compound	space group	case	experiment	functional	remark	result
Ir3Si	-	(101) film, about 11 Å thick	-	OFR2	-	E<sub>vac</sub> − E<sub>F</sub> 5.01 eV
URuGa<sub>5</sub>	#123	Au substituting for Ru, 25% Au-doped	-	DFT-PBEsol	not the ground state; doubtful: the cells may be in different spin or electronic states, so their differences needn't come from the stated change	total magnetic moment per cell 0.006 Bohr magnetons
Au<sub>3</sub>Sn<sub>4</sub>	#12	-	-	DFT-r2SCAN	without LO-TO splitting	highest optical phonon frequency at Γ 143 cm⁻¹
BaSrGe2	Pmc21	(010) surface, 6.3 Å film	-	PET-MAD-S 1.6 (machine-learned potential)	-	surface energy γ 0.67 J/m2
Sr<sub>2</sub>Sc<sub>2</sub>O<sub>5</sub>	#12	-	-	DFT-HSE06	-	volume 14.8 Å3/atom
MgHfPt<sub>14</sub>	#123	neutral Hf-on-Pt antisite (site 1 of 5), calculated in a cell of 32 atoms	-	DFT-HSE06	-	DOS near E<sub>F</sub> (about ±0.4 eV) 0.721 states/eV per atom
BaVO2H	Pmmm	F substituting for O, 1 in 12	-	DFT-PBEsol	doubtful	energy of substitution -0.12 eV
Zr<sub>3</sub>As<sub>2</sub>	#62	(001) face, 10.1-Å-thick slab	-	r2SCAN+D3(BJ)-ATM	-	DOS near E<sub>F</sub> (about ±0.2 eV) 0.700 states/eV per atom
Mg2YSi2	P2/m	-	-	DFT-r2SCAN	-	DOS near E<sub>F</sub> (about ±0.4 eV) 0.310 states/eV per atom
beta-MgMoO4	C2/m	P substituting for Mg (site 1 of 2), 25% P	undoped MgMoO4 (C2/m): band gap 4.97 eV (single crystal, optical absorption edge)	DFT-HSE06	-	computed largest energy gap near the Fermi level 1.928 eV; computed electronic gap between occupied and empty levels 1.928 eV; total magnetic moment per cell 1 Bohr magnetons
RuFeRhGa	#216	(110) face, 6.3-Å-thick slab	-	WC	-	E<sub>vac</sub> − E<sub>F</sub> 4.68 eV
Mn<sub>3</sub>Co<sub>2</sub>Pt<sub>2</sub>Ni<sub>5</sub>	#6	neutral Mn vacancy (next to 2 Co, 9 Ni and 1 Pt), 24-atom supercell, elemental reference states	-	PET-OMat-S (machine-learned potential)	-	E<sub>f</sub> 2.29 eV
HfRuPdGa	#119	-	-	OFR2	-	DOS near E<sub>F</sub> (about ±0.2 eV) 0.271 states/eV per atom; average Fermi velocity 6.827 10⁵ m/s
Mo<sub>6</sub>PtNi	#123	Nb substituting for Mo (next to 8 Mo and 4 Ni), on 1 of 24 sublattice sites	-	DFT-r2SCAN	-	energy of substitution -0.03 eV
Pd<sub>3</sub>Au<sub>4</sub>	#71	(010) face, 9.8-Å-thick slab	-	DFT-PBEsol	-	E<sub>vac</sub> − E<sub>F</sub> 5.31 eV
BaCu<sub>4</sub>P<sub>2</sub>	#12	-	-	DFT-HSE06	-	DOS near E<sub>F</sub> (about ±0.2 eV) 0.287 states/eV per atom
Cd5HgS3Se3	P3m1	neutral Se vacancy (next to 3 Cd and 1 Hg), 48-atom cell, from the pure elements	-	DFT-PBEsol	-	E<sub>f</sub> 1.87 eV
KHS	#26	P substituting for S (site 2 of 2), on 1 of 8 sublattice sites	-	DFT-PBEsol	-	energy of substitution 2.85 eV
Pd<sub>3</sub>Ni<sub>3</sub>Ag<sub>2</sub>Sn<sub>4</sub>	#10	neutral Sn vacancy (site 2 of 2), calculated in a cell of 24 atoms	-	HISS	-	DOS near E<sub>F</sub> (about ±0.4 eV) 0.325 states/eV per atom
LaPt	-	(110) film, about 13 Å thick, with Sc for the outermost La	-	vdW-DF3-opt2	-	DOS near E<sub>F</sub> (about ±0.2 eV) 0.588 states/eV per atom
Pt<sub>3</sub>SnSeS<sub>7</sub>	#8	neutral F at an interstitial site, 24-atom supercell, elemental reference states	-	HSE06+D3(BJ)	doubtful: it includes the strain energy of another functional's geometry	E<sub>f</sub> -0.41 eV
Al6PAs5	P-4m2	-	-	WC	-	computed largest energy gap near the Fermi level 1.252 eV; computed electronic gap between occupied and empty levels 1.252 eV
Pb<sub>4</sub>GeSe<sub>5</sub>	#79	(110) face, 13.4-Å-thick slab	-	DFT-r2SCAN	-	E<sub>vac</sub> − E<sub>VBM</sub> 4.56 eV
Sr<sub>2</sub>VInAl<sub>2</sub>S<sub>8</sub>	#111	-	-	DFT-HSE06	-	net magnetization 0.14 μ_B/atom
NbIrNi<sub>4</sub>	#216	neutral Nb vacancy, calculated in a cell of 24 atoms	-	DFT-r2SCAN	-	average nearest-neighbor outward relaxation at the defect site 0.002 Å; maximum host-atom displacement Δr<sub>max</sub> 0.035 Å
ordered Cu<sub>3</sub>In<sub>0.5</sub>Ga<sub>0.5</sub>	#187	neutral Ga-on-Cu antisite (site 2 of 2), 24-atom supercell, elemental reference states	-	DFT-HSE06	doubtful: it includes the strain energy of another functional's geometry	E<sub>f</sub> 0.09 eV
BaOsFeO<sub>6</sub>	#149	(11-20) face, 10.2-Å-thick slab	-	DFT-HSE06	doubtful: this k-mesh is coarse for a metal	EA 5.04 eV
Cd<sub>5</sub>ZnS<sub>3</sub>Se<sub>3</sub>	#8	neutral Cd vacancy (site 2 of 5), calculated in a cell of 24 atoms	-	DFT-r2SCAN	-	average nearest-neighbor outward relaxation at the defect site -0.155 Å; maximum host-atom displacement Δr<sub>max</sub> 0.238 Å
FeCoNi	#123	-	-	DFT-PBEsol	-	volume 10.6 Å3/atom
SrCr<sub>2</sub>As<sub>2</sub>	#139	neutral H at an interstitial site, calculated in a cell of 25 atoms	-	BLYP	not the ground state	DOS near E<sub>F</sub> (about ±0.4 eV) 0.732 states/eV per atom; spin polarisation near the Fermi level -4.80 %; total magnetic moment per cell 23.13 Bohr magnetons; maximum site-projected spin moment 2.313 Bohr magnetons
TaPtS<sub>2</sub>Se<sub>2</sub>	#156	neutral Se vacancy (next to 3 Pt), 24-atom supercell, elemental reference states	-	r2SCAN+SOC	doubtful: it includes the strain energy of another functional's geometry	E<sub>f</sub> 1.67 eV
RhCo5Al6	P4/mmm	Zn substituting for Al (site 1 of 3), 1 in 24	-	PET-OMat-S (machine-learned potential)	-	energy of substitution 1.07 eV